How well do first-principles methods describe Pu2C3-type Y2C3?

Band gap. Calculations give 0.00 eV with mBEEF, 0.00 eV with TM, 0.00 eV with revTPSS, 0.00 eV with LDA, 0.00 eV with GGA-PBEsol, 0.00 eV with r²SCAN, 0.00 eV with RPBE+SOC, 0.00 eV with LAK, 0.00 eV with GGA-PBE, 0.00 eV with PBEsol+SOC, 0.00 eV with r2SCAN+rVV10, 0.00 eV with rev-vdW-DF2, 0.00 eV with AM05 and 0.00 eV with HSE. In the lab it is 0 eV (Pu2C3 type, a metal, no gap).

Lattice constant a. Calculations give 8.243 Å with r²SCAN and 8.147 Å with GGA-PBEsol. Measurements give 8.234 Å, 8.198 Å (Pu2C3 type, polycrystal, 298 K, powder X-ray diffraction) and 8.226 Å (Pu2C3 type).

Density. Calculations give 5.07 g/cm³ with r²SCAN, 5.254 g/cm³ with GGA-PBEsol, 5.07 g/cm³ with GGA-PBE and 5.11 g/cm³ with r2SCAN+rVV10. In the lab it is 5.09 g/cm³ (Pu2C3 type, X-ray density; prepared at 70 kbar, 1300 C, X-ray diffraction).